AgAl in Pmma was studied in DFT (PBEsol), where its Debye characteristic temperature from elastic data equals 312.4 K.
Within OFR2, Ni2 W1 in #71 is found to have a density of electronic states g(E) within roughly 0.2 eV on either side of the Fermi level of 0.597 states/eV per atom and a ⟨vF⟩ of 4.173 10⁵ m/s.
SrSn2Se3 in P-3m1 was studied in WC, where its heat of formation equals -0.95 eV per atom.
Sr2 Zn3 in #164 was studied in PBEsol+D3(BJ), where its calculated energy band gap equals 0.00 eV.
Within DFT (r2SCAN), Mg1 Sc4 Zn3 in #166 is found to have a density of 4.267 g/cm3, a mean NN distance of 2.854 Å, an a-axis length of 4.793 Å, a cell length c of 23.49 Å and a Mg-site bond length averaged over the 14 nearest neighbours of 3.133 Å.
Within HISS, CaScCu2Ga2 in P-3m1 is found to have a density of electronic states g(E) within roughly 0.2 eV on either side of the Fermi level of 0.296 states/eV per atom, a GH of 48.73 GPa, an isotropic Young's modulus in the Voigt–Reuss–Hill (VRH) scheme of 117.8 GPa, an elastic stiffness c11 of 180.3 GPa, an elastic stiffness c12 of 45.14 GPa and an elastic stiffness c13 of 19.69 GPa.
As1 Ga2 N4 Sb3 in #160 was studied in WC (remark: doubtful: it relaxed to a cell whose proportions differ from the given one's by over 8%), where its calculated energy band gap equals 0.00 eV.
Hg1 Pb5 Se4 Te2 in #187 was studied in DFT (PBEsol), where its average volume per atom equals 35.9 Å3/atom.
Cd1 Cu1 Pt2 in #123 was studied in MACE-MPA-0 (machine-learned potential), where its elastic stiffness c44 equals 78.80 GPa, its νH equals 0.334, its vL (polycrystal) equals 4.031 km/s, its shear sound speed (polycrystalline) equals 2.014 km/s and its Debye characteristic temperature from elastic data equals 268.6 K.
Cu4 Fe1 In1 in #216 was studied in PET-OMat-S (machine-learned potential) (remark: not the ground state), where its bulk modulus equals 111 GPa.
Al2 In3 P2 Sb3 in #160 (+3% [1-100] uniaxial strain) was studied in DFT (r2SCAN), where its minimum optical phonon frequency ω_min at the Γ point (imaginary modes negative) equals 28.00 1/cm.
Al1 Li1 Se2 in #122 was studied in evGW0@r2SCAN, where its calculated energy band gap equals 4.76 eV. Experiment gives Al1 Li1 Se2 (Pna21) a band gap of 3.6 eV (powder, optical band gap).